Calculated properties

Compound & Symmetry & Case & Functional & Remark & Calculated electronic band gap [eV] & measured \\
\hline
ordered Ge$_{2.5}$Si$_{0.5}$N$_4$ & I$\bar{4}$, tetragonal & under biaxial strain of -3% in the (100) plane & HSE06@PBE & - & 3.9 & - \\
MnFeCo$_3$Ni$_3$ & P$\bar{4}$m2, tetragonal & - & SCAN & - & 0.0 & - \\
ordered Mg$_{0.5}$Zn$_{0.5}$O & P3m1, trigonal & uniaxial [0001] strain of +2% & PBEsol & - & 1.5 & Mg0.5Zn0.5O (alloy): band gap = 4.5 eV (film, metastable solid solution) \\
Y$_2$HfGeO$_7$ & Cm, monoclinic & [010] axis strained by +1.6%, remaining dimensions unchanged & HSE06@PBE & - & 6.0 & - \\
TiPtSi & Pnma, orthorhombic & under biaxial strain of -4.5% in the (001) plane & PBE & - & 0.0 & - \\
Tl$_2$As$_2$SnS$_6$ & P$\bar{3}$, trigonal & - & HSE06@PBE & - & 1.7 & optical gap = 1.68 eV (at an unstated temperature, by diffuse reflectance) \\
NbPtS4 & P2/m & - & PBE+D3(BJ) & - & 0.0 & - \\
HfWO$_5$ & Pmn2$_1$, orthorhombic & under biaxial strain of -1% in the (010) plane & LDA & - & 0.7 & - \\
ZnSiN$_2$ (zinc silicon nitride) & R3m, rhombohedral & under biaxial strain of +1.5% in the (10$\bar{1}$0) plane & r2SCAN+rVV10 & - & 1.0 & - \\
ZnS & P3m1 & - & HSE06@PBE & - & 3.2 & ZnS (β, F-43m): band gap = 3.6 eV (0 K) \\
NbCl$_5$ (niobium pentachloride) & P2$_1$/c, monoclinic & - & PBE+D3(BJ) & - & 2.1 & NbCl5 (C2/m): band gap = 2.7 eV \\
rock-salt ZrN & Fm-3m & +3% biaxial strain in the (001) plane, other dimensions held & RPBE & - & 0.0 & unstrained ZrN (Fm-3m): band gap = 0 eV (a metal, no gap) \\
rock-salt AgCl & Fm-3m & +4.5% shear strain between [001] and [110] & HSE06@PBE & - & 2.3 & unstrained AgCl (rock-salt, Fm-3m): band gap = 3.2 eV (300 K, indirect) \\
InGa3Al2N6 & P3m1 & - & HSE06 & - & 2.0 & - \\
W3Mo5 & C2 & -2.4% biaxial strain in the (001) plane & PBEsol & - & 0.0 & - \\
Sb$_2$B$_3$N$_5$ & R3m, rhombohedral & uniaxial [0001] strain of +2% & PBE & - & 0.0 & - \\
NaSr$_2$O$_6$Br & Fm$\bar{3}$m, cubic & - & HSE06@PBE & - & 2.9 & - \\
Ba$_2$LaTaO$_6$ & R$\bar{3}$, rhombohedral & under biaxial strain of +4.5% in the (0001) plane & HSE06@PBE & - & 4.8 & - \\
wurtzite zinc telluride & - & - & GW (G₀W₀@PBE) & - & 2.1 & ZnTe (P63mc): band gap = 2.3 eV (nanostructure, micro-photoluminescence of single nanowires at room temperature) \\
GeSi$_2$O$_6$ & C2, monoclinic & uniaxial [001] strain of -1% & PBE & - & 4.6 & - \\
ordered Ge$_{0.2}$Si$_{0.8}$ & Imma, orthorhombic & - & PBE & - & 0.5 & Ge0.2Si0.8 (alloy, amorphous): optical gap = 1.62 eV (film, hydrogenated (a-Si1-xGex:H), glow discharge) \\
WMo$_3$S$_6$Se$_2$ & Pm, monoclinic & uniaxial [010] strain of +1% & GFN1-xTB (tight binding) & doubtful: it relaxed to a cell whose proportions differ from the given one's by over 8% & 1.0 & - \\
CrAlO2Cl2 & Pmm2 & - & PBE & - & 1.1 & - \\
ordered MgS$_{0.25}$Se$_{0.75}$ & Pm, monoclinic & uniaxial [001] strain of -1.2% & PBEsol & - & 2.7 & - \\